rock-salt LaSe by DFT-PBEsol => C44 16.30 GPa, ν_H 0.307, longitudinal sound speed in the polycrystalline material 4.328 km s⁻¹, speed of sound (shear waves, polycrystal) 2.285 km s⁻¹, Debye temperature from elastic constants 252.7 K [experiment: Debye temperature = 231 K (calorimetric, low-temperature specific heat)]
Ca3GeO5 (space group P-43m) by HSE12 => computed lowest direct bandgap 4.623 eV, directionally averaged hole effective mass (harmonic mean) 2.071 m0, VRH shear modulus G 32.44 GPa, Young's modulus (Voigt–Reuss–Hill average) 88.21 GPa, C11 130.5 GPa, C12 92.00 GPa
In2Ag3Ni (space group P2/m) by DFT-PBEsol => lowest optical phonon frequency at Γ (imaginary shown as negative) 60.24 cm⁻¹
YLa3O (space group Pm-3m) by DFT-PBEsol => volume 26.4 Å3/atom
rock-salt TaC (space group Fm-3m), (110) plane strained biaxially by -0.5% by DFT-PBEsol => volume 10.9 Å3/atom [experiment: unstrained TaC (Fm-3m): volume = 11.04 Å³/atom (diffraction)]
InGaSTe (space group P-3m1), -0.5% biaxial strain in the (0001) plane by r2SCAN+D3(BJ) (remark: without LO-TO splitting) => highest phonon wavenumber at q = 0 (without LO–TO splitting) 285 cm⁻¹
Cs2NaSbSe4 (space group I-42m) by DFT-r2SCAN => volume 35.9 Å3/atom
2H-GeC by LAK (remark: doubtful: it includes the strain energy of another functional's geometry) => energy difference ΔE with respect to the R3m phase 4.87 meV/atom
ZnMg2O3 (space group P-6m2) by DFT-PBEsol (remark: without LO-TO splitting) => highest phonon wavenumber at q = 0 (without LO–TO splitting) 583 cm⁻¹
Ga3In2As4Sb (space group R3m), (0001) plane strained biaxially by -2% by DFT-r2SCAN => strain along the (0001) plane normal 1.022 %
NiPdGe (space group P4/nmm) by DFT (LDA) => formation energy -0.52 eV atom⁻¹
SnCdNa2Cl6 (space group R3) by DFT-r2SCAN => volume 26.2 Å3/atom
TiHfTaSe6 (space group P3m1) by optB88-vdW (remark: doubtful: it includes the strain energy of another functional's geometry) => formation energy -1.12 eV atom⁻¹
rhombohedral LaAlO3 (space group R-3c), -1% uniaxial strain along [11-20] by DFT-PBEsol => volume 10.7 Å3/atom [experiment: unstrained LaAlO3 (R-3c): volume = 11.05 Å³/atom (diffraction)]
Cd3CaF8 (space group Pm-3m) by DFT-PBEsol => bulk modulus 104 GPa
In2CuAuO4 (space group P-6m2) by DFT-r2SCAN => m_e* 0.46 m0
Al2NP (space group R3m) by DFT (LDA) => bulk modulus 117 GPa
Cu2ZrTe3 (space group C2/m), at 6 GPa by r2SCAN+rVV10+SOC => computed electronic band gap 0.00 eV
HgCdTeSe (space group Cm) by DFT-PBEsol => VRH shear modulus G 14.23 GPa, Young's modulus (Voigt–Reuss–Hill average) 38.70 GPa, ν_H 0.360, longitudinal sound speed in the polycrystalline material 3.072 km s⁻¹, speed of sound (shear waves, polycrystal) 1.436 km s⁻¹, Debye temperature from elastic constants 152.8 K
CuYOS (space group R-3m) by DFT-PBEsol => C13 77.05 GPa, C33 210.1 GPa, C44 53.60 GPa, ν_H 0.304, longitudinal sound speed in the polycrystalline material 5.998 km s⁻¹, speed of sound (shear waves, polycrystal) 3.180 km s⁻¹
Li2ClI (space group I-42d), (001) plane strained biaxially by -1.5% by AM05 => direction-averaged optical dielectric constant 2.937, mean long-wavelength refractive index 1.714, birefringence Δn (n_e − n_o) 0.011
GaLiSTe (space group Cc) by r2SCAN0 => computed lowest direct bandgap 3.993 eV
TlCdCsCl6 (space group P312) by MS-PBEl => formation energy -1.13 eV atom⁻¹
Zr4C3N (space group Pm-3m) by DFT-r2SCAN => mean density of states in a window of roughly ±0.2 eV centred on E_F 0.188 states/eV per atom
NbTlO3 (space group R3m) by DFT-r2SCAN => directionally averaged hole effective mass (harmonic mean) 0.531 m0
Sn2CdPbTe4 (space group P2/m), uniaxial strain ∥ [001]: -2.4%, transverse dimensions constant by DFT-r2SCAN => strain-induced change in total energy 4.525 meV/atom, uniaxial stress (+ tensile, − compressive) -1.941 GPa
GeS2 (space group Fdd2), +3% shear strain between [001] and [010] by DFT-PBEsol => ε(0) 7.0
AlZr2Ag (space group P4/mmm) by PET-OMAD-S (machine-learned potential) => volume 18.8 Å3/atom
AlCoBa2 (space group R3m) by PET-OMat-S (machine-learned potential) => volume 36.6 Å3/atom
HgTe (space group F-43m), uniaxially strained by -1% along [111] by PET-OMAD-S+D3(BJ) (machine-learned potential) => strain-induced change in total energy 0.420 meV/atom, uniaxial stress (+ tensile, − compressive) -0.401 GPa
PtCuMnSc (space group F-43m) by DFT-HSE06 => computed electronic band gap 0.00 eV
Mg2Ag2Sr3P4 (space group P-3m1) by DFT-PBEsol => volume 22.7 Å3/atom